We ran DFT-LDA on Sc$_4$SbS$_4$ in I4/m, no. 87 (on the lattice of Sc4AsS4) and found that its electronic DOS in a window of about ±0.2 eV centered on the Fermi energy is 0.278 states/eV per atom.
When NbLaCa$_2$O$_6$ in I4/m, no. 87 is calculated with HSE, the cell volume per atom is 14.4 Å³/atom.
We ran r2SCAN+D3(BJ) on RuHfI$_6$ in P-31m, no. 162 and found that its cell volume per atom is 36.2 Å³/atom.
When Ru$_3$WSi$_2$ in P4/mmm, no. 123 is calculated with GGA-PBEsol, the elastic tensor component C$_{33}$ is 479.8 GPa, the elastic tensor component C$_{44}$ is 124.6 GPa, the direction-averaged Drude plasma frequency is 5.571 eV, the ab-plane unscreened plasma frequency is 6.330 eV, the unscreened plasma frequency along c is 3.600 eV and the (ρλ)_avg over directions is 11.01 10⁻¹⁶ Ω m².
When Sr$_4$SSe$_3$ in Cmmm, no. 65 is calculated with PBEsol+D3(BJ), the calculated E$_g$^dir is 2.169 eV.
When Ra2ZrSnO6 in Fm-3m (-1% biaxial strain in the (001) plane) is calculated with GGA-PBEsol, the static dielectric constant κ is 23.2.
We ran GGA-PBEsol on Na$_4$H$_4$TeS$_3$ in Cm, no. 8 and found that its CBM effective mass is 0.22 mₑ.
When Zn$_3$Ba$_3$AsP$_2$H$_3$ in R3, no. 146 is calculated with r²SCAN, the formation enthalpy is -0.85 eV/atom.
We ran DFT-LDA on Y$_3$LaTe$_4$F$_4$ in P2/m, no. 10 (remark: doubtful: it includes the strain energy of another functional's geometry) and found that its formation enthalpy is -2.62 eV/atom.
When Al$_2$CaSiGeO$_8$ in P3, no. 143 is calculated with r2SCAN+D3(BJ)-ATM, the formation enthalpy is -2.97 eV/atom.
When SbRuF$_6$ in R-3, no. 148 is calculated with r²SCAN, the crystallographic density D$_x$ is 4.716 g/cm^3, the average nearest-neighbor distance is 2.028 Å, the cell parameter a is 5.297 Å, the cell parameter along the c axis is 14.64 Å and the average Ru-site bond length (6 nearest neighbors) is 2.003 Å.
We ran GGA-PBEsol on In$_2$AuCa in Cmcm, no. 63 and found that its cell volume per atom is 23.1 Å³/atom. When it is measured, the volume is 23.29 Å³/atom (diffraction).
We ran PET-OMat-S (machine-learned potential) on SnInLaY in F-43m, no. 216 and found that its formation enthalpy is -0.58 eV/atom.
When monoclinic copper germanium sulfide (+1.5% biaxial strain in the (010) plane) is calculated with GGA-PBEsol, the cell volume per atom is 18.3 Å³/atom.
We ran GGA-PBEsol on ZnCdO2 in P4/mmm (+3.6% uniaxial strain along [001]) and found that its electronic DOS in a window of about ±0.2 eV centered on the Fermi energy is 0.071 states/eV per atom, its E$_{strained}$ − E$_{unstrained}$ is 5.510 meV/atom and its stress along the uniaxial loading direction (positive for tension) is 4.131 GPa.
We ran r²SCAN on In6PSb5 in C222 (at 1 GPa) and found that its largest In–ligand distance in the first coordination shell is 2.828 Å and its ΔV/V is -2.012 %.